Compound, Space group, Case, Functional, Average volume per atom [Å^3/atom], lab value
MnPdNi6, "P4/mmm, no. 123", -, PBEsol, 11.1, -
AuAgZn2, "Fm-3m, no. 225", (001) in-plane biaxial strain of +1.6%, PBEsol, 15.2, unstrained AuAgZn2 (Fm-3m): volume = 15.60 Å³/atom (diffraction)
MoSiC2, "R3m, no. 160", -, PET-MAD-S 1.6 (machine-learned potential), 11.5, -
FeCoPtNi, Pmmm, -2% uniaxial strain along [010], PET-OMat-S (machine-learned potential), 12.3, -